Pt3Au2Ga6Al4 [No. 139] was studied in r²SCAN, where its volume equals 17.8 Å³ per atom.

neodymium orthoferrite (NdFeO3) was studied in HSE, where its volume equals 11.8 Å³ per atom. Experimentally, it has a volume of 11.82 Å³/atom (293 K, diffraction).